First-principles data

When Mg8Sr3Er (P-4m2, No. 115) is calculated with DFT-HSE06, the calculated band gap is 0.00 eV.

We ran DFT-PBEsol on MgLa2Y (P4/mmm, No. 123) and found that its lowest optical phonon at the zone centre (negative if imaginary) is 27.67 cm⁻¹.

We ran DFT-PBEsol on MgSc3Ru2 (P4/mmm) and found that its density of states within about 0.2 eV of the Fermi level is 0.599 states/eV per atom, its Drude plasma energy (mean over directions) is 4.644 eV, its Drude plasma energy (in the basal plane) is 4.497 eV, its Drude plasma energy (along c) is 4.926 eV, its resistivity times mean free path, ρλ (mean over directions) is 12.20 10⁻¹⁶ Ω m² and its resistivity times mean free path, ρλ (in the basal plane) is 12.68 10⁻¹⁶ Ω m².

When NbMo2W (Ama2) is calculated with DFT-PBEsol, the volume is 16.2 Å³ per atom.

We ran r²SCAN+D3(BJ)-ATM on MgBi4O8 (P-1, No. 2) (ε_biax = -2% in the (001) plane) and found that its volume is 14.7 Å³ per atom.

We ran DFT-PBEsol on La2AsSe (R-3m, No. 166) and found that its resistivity at 300 K is 17.9 μΩ cm.

We ran SCAN on ordered Sc0.25In0.25Al0.5N (P-4m2, No. 115) (ε_biax = +0.8% in the (001) plane) and found that its volume is 12.6 Å³ per atom.

We ran DFT (LDA) on MnP-type nickel monosilicide (remark: doubtful: it includes the strain energy of another functional's geometry) and found that its energy of formation is -0.59 eV per atom. Measurements on it find a formation enthalpy of -86.3 kJ/mol.